## Mg3Se2S (Cc)
r2SCAN results
volume: 25.0 Å³ per atom

## In2Ba2O5 (Ima2)
r2SCAN results
volume: 17.0 Å³ per atom
observed: volume = 16.97 Å³/atom (diffraction)